First-principles data

When Ba2SiGeO6 [P21] is calculated with PBE0, the calculated smallest direct gap is 6.659 eV.
We ran DFT-HSE06 on Bi2O2Te [I4/mmm] (+1% uniaxial strain along [001]) and found that its calculated smallest direct gap is 1.736 eV, its energy relative to the unstrained cell is 0.589 meV/atom and its uniaxial stress, positive in tension is 0.895 GPa.
When triclinic Ga4Pb3MgO10 [P1] is calculated with CAM-B3LYP, the calculated smallest direct gap is 7.078 eV.
When rhombohedral Ba4SiGe [R-3m] is calculated with r2SCAN0 (remark: doubtful), the calculated smallest direct gap is 1.141 eV.
When BaCaLi2P2 [P-3m1] is calculated with r2SCAN-L, the calculated smallest direct gap is 1.298 eV.
In experiments on SnZnO3 (R-3), the optical gap is 3.7 eV (at an unstated temperature, by optical absorption). When ilmenite SnZnO3 is calculated with DFT-HSE06, the calculated smallest direct gap is 3.309 eV.
When BiTeF [P3m1] (+1.6% uniaxial strain along [11-20], other dimensions held) is calculated with HSE06+D3 (remark: doubtful: a control may not isolate what it is meant to, or may not be quite as described), the calculated smallest direct gap is 1.761 eV.
When orthorhombic Rb5ClI4 [Immm] is calculated with DFT-PBEsol, the calculated smallest direct gap is 3.770 eV.
When monoclinic HfTlS2Cl [P21/m] (-1.5% [010] uniaxial strain) is calculated with DFT-PBEsol, the calculated smallest direct gap is 1.132 eV.
In experiments on unstrained GeO2 (rutile, P42/mnm), the band gap is 4.68 eV (10 K, optical absorption). We ran DFT-HSE06 on rutile GeO2 (-2% [110] uniaxial strain) and found that its calculated smallest direct gap is 3.913 eV.
When CaCu2SiS4 [I-42m] is calculated with DFT-HSE06, the calculated smallest direct gap is 3.290 eV.
When monoclinic TlCaSbBr2F4 [C2] is calculated with DFT-HSE06, the calculated smallest direct gap is 3.970 eV.
We ran r2SCAN+D3(BJ)-ATM on hexagonal LaFrO2 [P63/mmc] and found that its calculated smallest direct gap is 3.328 eV.
We ran RS-DDH on tetragonal AlBAs2 [P-4m2] and found that its calculated smallest direct gap is 1.176 eV.
We ran B1WC on tetragonal ScRbO2 [P4/nmm] and found that its calculated smallest direct gap is 5.130 eV.
When SnPbGe2Si8 [P1] is calculated with SCAN, the calculated smallest direct gap is 0.698 eV.
When monoclinic AlGaB2N4 [Pm] is calculated with GW (G0W0 from r2SCAN), the calculated smallest direct gap is 5.763 eV.
We ran HSE06+D3 on bcc TeF6 [Im-3m] (remark: doubtful: two programs disagree under rev-vdW-DF2) and found that its calculated smallest direct gap is 7.409 eV.
When AlGa2N3 (alloy, P63mc) is measured, the band gap is 4.09 eV (film, photoluminescence peak). When tetragonal AlGa2N3 [I-4m2] (at 10 gigapascals) is calculated with mBJ, the calculated smallest direct gap is 3.831 eV.
We ran DFT-HSE06 on trigonal Zn3CdMg2Te6 [P3m1] and found that its calculated smallest direct gap is 2.094 eV.
When monoclinic W4Zn3CdO16 [P2] is calculated with DFT-HSE06, the calculated smallest direct gap is 4.471 eV.
We ran DFT-HSE06 on CaHfN2 [R-3m] and found that its calculated smallest direct gap is 2.347 eV.
We ran B3LYP on half-Heusler FeTiTe and found that its calculated smallest direct gap is 2.954 eV.
We ran DFT-PBEsol on rhombohedral In4Ba3O9 [R-3] and found that its calculated smallest direct gap is 1.701 eV.
We ran DFT-HSE06 on tetragonal Zn2SSe [I-42d] and found that its calculated smallest direct gap is 2.747 eV.
When rhombohedral Al3Ga4NP6 [R3m] is calculated with DFT-HSE06, the calculated smallest direct gap is 1.176 eV.
We ran DD-RSH-CAM+SOC on rhombohedral CsClF6 [R-3] (ε_biax = +0.8% in the (0001) plane) and found that its calculated smallest direct gap is 7.070 eV.
When triclinic AlInLi2SeS3 [P1] (ε_biax = -0.8% in the (001) plane) is calculated with mBJ, the calculated smallest direct gap is 3.801 eV.
When Fr2CuAgO4 [Amm2] is calculated with DFT-HSE06, the calculated smallest direct gap is 3.171 eV.
Experimentally, unstrained CdSe (zincblende, F-43m) has a band gap of 1.7 eV (300 K). We ran DFT (LDA) on sphalerite-type CdSe (ε_biax = -1% in the (110) plane) and found that its calculated smallest direct gap is 0.255 eV.
When N2 (Pa-3) is measured, the optical gap is 8.5 eV (film, 6 K, VUV absorption). We ran r2SCAN+D3(BJ) on orthorhombic N [C2221] (at 1 gigapascals) and found that its calculated smallest direct gap is 7.890 eV.
We ran DFT-HSE06 on Pb4MgS5 [R-3m] (on the lattice of Pb4CdS5) and found that its calculated smallest direct gap is 1.086 eV.